{"formula": "SmAg2In", "sg": "I4/mmm, No. 139", "xc": "HSE06 hybrid DFT", "net magnetization [μB/atom]": 0.00}
{"formula": "D019 Fe3Sn", "sg": "P63/mmc", "case": "+0.5% uniaxial strain along [1-100]", "expt.": "Fe3Sn (P63/mmc): net moment 1.7 μB/atom (at 2 K, by SQUID magnetometry, on a single crystal)", "xc": "r2SCAN meta-GGA", "net magnetization [μB/atom]": 2.00}
{"formula": "VMn2Ga", "sg": "P4/mmm, No. 123", "expt.": "VMn2Ga (Fm-3m): saturation moment per atom 0.47 μB (polycrystal, 5 K, magnetometry)", "xc": "r2SCAN meta-GGA", "remark": "doubtful", "net magnetization [μB/atom]": 1.00}
{"formula": "CoNi3Pd2", "sg": "P3m1, No. 156", "case": "keeping the CoNi3Cu2 lattice", "xc": "GGA-PBEsol", "net magnetization [μB/atom]": 0.65}
{"formula": "CdMnTe2", "sg": "Pmm2", "xc": "GGA-PBEsol", "remark": "not the ground state", "net magnetization [μB/atom]": 1.25}
{"formula": "FeBe3", "sg": "P4/mmm", "case": "-0.8% uniaxial strain along [110]", "xc": "rev-vdW-DF2", "remark": "not the ground state", "net magnetization [μB/atom]": 0.00}
{"formula": "CoNi5", "sg": "P2/m", "xc": "AM05", "net magnetization [μB/atom]": 0.83}
{"formula": "VInF3", "sg": "Pm-3m, No. 221", "case": "-3% (111) biaxial strain", "xc": "rMS-RPBEl", "net magnetization [μB/atom]": 0.00}